As measured, C (Fd-3m) has a volume of 5.67 Å³/atom (293 K, diffraction). Within non-SCC DFTB+LJ (tight binding), C (Fd-3m) is found to have a volume of 6 Å³/atom.

Within PBE+D3(BJ), SnGeBi2Sb2Te8 (Cm) is found to have a volume of 32 Å³/atom.

Within HSE03, vanadium incorporated on the Mo sublattice (site 2 of 2) in WMoS<sub>2</sub>Se<sub>2</sub> (Pm) (1 in 4) is found to have a calculated gap between filled and empty levels of 0.000 eV.

When SiO2 (amorphous) is measured, the electron affinity is 0.9 eV (298 K). Within optB86b-vdW, the α-cristobalite SiO<sub>2</sub> (100) surface (P4<sub>1</sub>2<sub>1</sub>2) (12.7 Å film) is found to have an electron affinity of 5.2 eV.

Neutral H in an interstitial position in ordered Sn<sub>0.25</sub>Ge<sub>0.75</sub> (P3m1) (36-atom cell, Ge-rich) was studied in PET-OMat-S (machine-learned potential), where its defect formation energy equals 0.7 eV.

The (10-10) surface of wurtzite GaN (P63mc) (8.3 Å film) was studied in PBEsol+D3(BJ) (remark: doubtful: it includes the strain energy of another functional's geometry), where its surface energy equals 2.3 J/m2.

Within PBEsol, the TiCu (11-20) surface (P-6m2) (5.3 Å film) is found to have a mean distance to the nearest neighbour of 2.463 Å, a distance between the film's outermost nuclei of 4.121 Å and a shortest distance between two atoms of 2.385 Å.

Within PBEsol, the B3 ZnO (110) surface (8.1 Å film) is found to have a mean distance to the nearest neighbour of 1.920 Å, a distance between the film's outermost nuclei of 6.478 Å and a shortest distance between two atoms of 1.855 Å.